Computed values

Within r²SCAN+rVV10, Ba2ZnCl6 (barium zinc chloride) (P21/c) is found to have a cell volume per atom of 27.0 Å3/atom.
Sr2Pt2Ge (strontium platinum germanide) (Fdd2) was studied in r²SCAN, where its cell volume per atom equals 23.7 Å3/atom.
Within r²SCAN, the Ag-Sn compound Ag7Sn (Fm-3m) is found to have a cell volume per atom of 18.0 Å3/atom.
Within r²SCAN+rVV10, RbK2InCl4 (rubidium potassium indium chloride) (P2/m) is found to have a cell volume per atom of 31.8 Å3/atom.
Within r²SCAN, Ca2ZnRhO6 (calcium zinc rhodium oxide) (C2/m) is found to have a cell volume per atom of 11.5 Å3/atom.
Within r²SCAN, LaSc2P3 (P-3m1) is found to have a cell volume per atom of 21.6 Å3/atom.
CaCoIn4 (Pmma) was studied in r²SCAN, where its cell volume per atom equals 22.2 Å3/atom.
vanadium(IV) carbonate (C2/c) was studied in r²SCAN+U, where its cell volume per atom equals 12.4 Å3/atom.
Within r²SCAN, YNi3Zn2 (Cmmm) is found to have a cell volume per atom of 14.3 Å3/atom.
Within r²SCAN, the Y-Mg-Rh-Ag compound Y3Mg3Rh2Ag (P-62m) is found to have a cell volume per atom of 21.4 Å3/atom.
Within r²SCAN+rVV10, TlAuTc2O8 (thallium gold technetium oxide) (C2/m) is found to have a cell volume per atom of 15.8 Å3/atom.
Within r²SCAN, the Pd-Pt-Zn compound PdPt2Zn (P21/m) is found to have a cell volume per atom of 14.7 Å3/atom.
Mn3Fe2O8 (C2/m) was studied in r²SCAN+U, where its cell volume per atom equals 10.4 Å3/atom.
Within r²SCAN+U, LiSrCeCl6 (lithium strontium cerium chloride) (P-31c) is found to have a cell volume per atom of 28.6 Å3/atom.
Within r²SCAN, the Hf-Mn-Ru compound Hf3MnRu2 (P4/mmm) is found to have a cell volume per atom of 16.9 Å3/atom.
Within r²SCAN+rVV10, K3PbCe2S6 (potassium lead cerium sulfide) (C2/m) is found to have a cell volume per atom of 27.5 Å3/atom.
Within r²SCAN, the Mo-Pd-Pt compound MoPdPt14 (P4/mmm) is found to have a cell volume per atom of 15.2 Å3/atom.
Sc2Mo3Ge4 (scandium molybdenum germanide) (Pnma) was studied in r²SCAN, where its cell volume per atom equals 16.5 Å3/atom.
the V-Cr-Rh compound V3Cr2Rh (P4/mmm) was studied in r²SCAN, where its cell volume per atom equals 13.0 Å3/atom.
As measured, ThMoB4 (Cmmm) has a volume of 11.35 Å³/atom (diffraction). Within r²SCAN, ThMoB4 (thorium molybdenum boride) (Cmmm) is found to have a cell volume per atom of 11.4 Å3/atom.
As measured, Pr2Fe17 (R-3m) has a volume of 13.95 Å³/atom (diffraction). Th2Zn17-type Pr2Fe17 was studied in r²SCAN, where its cell volume per atom equals 14.3 Å3/atom.
Within r²SCAN, the Ag-Zn-Al compound AgZn5Al6 (Cmmm) is found to have a cell volume per atom of 15.6 Å3/atom.
Within r²SCAN, NaGdSiS4 (P21) is found to have a cell volume per atom of 22.9 Å3/atom.
Within r²SCAN, the Ta-Rh-Ir-Cu compound TaRhIrCu (F-43m) is found to have a cell volume per atom of 14.3 Å3/atom.
TiNi5 (Cmmm) was studied in r²SCAN, where its cell volume per atom equals 11.1 Å3/atom.
Within r²SCAN, the Ho-Ni-Au compound HoNi4Au (F-43m) is found to have a cell volume per atom of 13.7 Å3/atom.
AcCrO4 (actinium chromium oxide) (I41/amd) was studied in r²SCAN+U, where its cell volume per atom equals 16.1 Å3/atom.
Y3RuBr3 (yttrium ruthenium bromide) (P21/m) was studied in r²SCAN+rVV10, where its cell volume per atom equals 28.1 Å3/atom.
Within r²SCAN, the Ca-Pd-Ga compound Ca3Pd2Ga9 (Immm) is found to have a cell volume per atom of 18.4 Å3/atom.
CaLa2ScTe4 (calcium lanthanum scandium telluride) (P2/m) was studied in r²SCAN+rVV10, where its cell volume per atom equals 30.8 Å3/atom.
the Sr-Rh-Cu-Zn compound Sr2RhCuZn6 (Fm-3m) was studied in r²SCAN, where its cell volume per atom equals 21.1 Å3/atom.
BaCaPtSi3 (barium calcium platinum silicide) (Fmmm) was studied in r²SCAN, where its cell volume per atom equals 23.4 Å3/atom.